C14 Laves phase DyMg2: calculated and measured properties

Volume: lab: 25.53 Å³/atom (diffraction) | calculated: GGA-PBE 25.89 Å³/atom; r²SCAN 25.75 Å³/atom